Computed values

PET-OMat-S (machine-learned potential) run on CuAu-ordered GaAlN₂, uniaxial strain ∥ [001]: -1% finished: volume per atom = 11.2 Å^3/atom
PET-OMat-S (machine-learned potential) run on tetragonal Co₂Cu (I4/mcm), under 9 GPa finished: volume per atom = 11.3 Å^3/atom
PET-OMat-S+D3(BJ) (machine-learned potential) run on rhombohedral CdMnSeTe (R3m), uniaxial strain ∥ [0001]: -1% (remark: not the ground state) finished: volume per atom = 29.1 Å^3/atom
GGA-PBEsol run on tetragonal BaSrTa₂O₆ (P4/mmm), uniaxial strain ∥ [100]: -1.6% finished: volume per atom = 13.2 Å^3/atom
PET-MAD-S 1.6 (machine-learned potential) run on trigonal ZrSi₃C₂Ge₂ (P3m1) finished: volume per atom = 15.0 Å^3/atom
PET-MAD-S 1.6 (machine-learned potential) run on orthorhombic SiGe (Pmma) finished: volume per atom = 21.4 Å^3/atom
GGA-PBE run on rhombohedral B₂AsSb (R3m), uniaxial strain ∥ [0001]: +1% finished: volume per atom = 16.5 Å^3/atom
GGA-PBE run on Fe2CoPt (Pmm2), +0.8% biaxial strain in the (001) plane finished: volume per atom = 12.8 Å^3/atom
revTPSS run on tetragonal Sr₂SnTiO₆ (P4/mmm) finished: volume per atom = 12.9 Å^3/atom
GFN1-xTB (tight binding) run on SiSn (R3m) finished: volume per atom = 27.5 Å^3/atom
SevenNet-0 (machine-learned potential) run on trigonal HgZnTe₂ (P3m1) finished: volume per atom = 33.0 Å^3/atom
PBE+D3(BJ) run on trigonal TiSn₃S₄Se₄ (P3m1), +0.75% biaxial strain parallel to (0001) finished: volume per atom = 23.4 Å^3/atom
GGA-PBEsol run on trigonal Au₂CuSn₃ (P3̄m1), uniaxial strain ∥ [0001]: -0.75% finished: volume per atom = 21.0 Å^3/atom
SevenNet-l3i5 (machine-learned potential) run on tetragonal Sr₂MnCoO₆ (P4/mmm), uniaxial strain ∥ [110]: -1% finished: volume per atom = 12.0 Å^3/atom
PW91 run on zinc-blende CdS, uniaxial strain ∥ [001]: +3% finished: volume per atom = 26.2 Å^3/atom; vs measured: unstrained CdS (F-43m): volume 24.81 Å³/atom (diffraction)
SevenNet-0 (machine-learned potential) run on tetragonal Fe₅Pt₃Ni₂ (P4/mmm), -1.5% biaxial strain parallel to (100) finished: volume per atom = 12.7 Å^3/atom
GGA-PBEsol run on tetragonal RbCuO (I4/mmm), I4/m starting geometry finished: volume per atom = 21.4 Å^3/atom; vs measured: volume 22.04 Å³/atom (diffraction)
CHGNet 0.3.0 (machine-learned potential) run on orthorhombic HfZrTa₂O₈ (C222) finished: volume per atom = 13.9 Å^3/atom
GGA-PBEsol run on NiPt (Pm-3m), at 1.5 GPa finished: volume per atom = 12.7 Å^3/atom
rev-vdW-DF2 run on monoclinic W₂Ti₂SeSTe₆ (Pm), -0.75% biaxial strain parallel to (001) finished: volume per atom = 24.6 Å^3/atom
SevenNet-l3i5 (machine-learned potential) run on tetragonal VAl (P4/mmm) finished: volume per atom = 14.3 Å^3/atom
PBE+D3(BJ) run on trigonal Sn₂SSe₃ (P3̄m1), +1% biaxial strain parallel to (0001) finished: volume per atom = 25.0 Å^3/atom
GGA-PBE run on IrCoNiAl (F-43m) finished: volume per atom = 12.5 Å^3/atom
GGA-PBEsol run on hexagonal PdRuSi (P6̄2m), +1% biaxial strain parallel to (0001) finished: volume per atom = 13.8 Å^3/atom
PBE+D3(BJ) run on AlBP2 (P-3m1), at 8 GPa finished: volume per atom = 13.2 Å^3/atom
GGA-PBE run on tetragonal Al₄AsSb₃ (P4̄m2) finished: volume per atom = 28.5 Å^3/atom
GFN1-xTB (tight binding) run on wurtzite BeSe (P63mc), -3% biaxial strain in the (0001) plane finished: volume per atom = 16.2 Å^3/atom
Stillinger-Weber (force field) run on tetragonal CdZnSe₂ (P4̄m2) finished: volume per atom = 25.1 Å^3/atom
LDA run on trigonal Pb₄S₂SeTe (P3m1) finished: volume per atom = 34.1 Å^3/atom
rev-vdW-DF2 run on monoclinic WCr₃O₁₂ (Pm) finished: volume per atom = 12.0 Å^3/atom
GGA-PBEsol run on TiSi3O8 (Cmmm) finished: volume per atom = 8.5 Å^3/atom
SevenNet-l3i5 (machine-learned potential) run on monoclinic PbSO₃ (P2₁/m) finished: volume per atom = 15.6 Å^3/atom; vs measured: volume 14.77 Å³/atom (diffraction)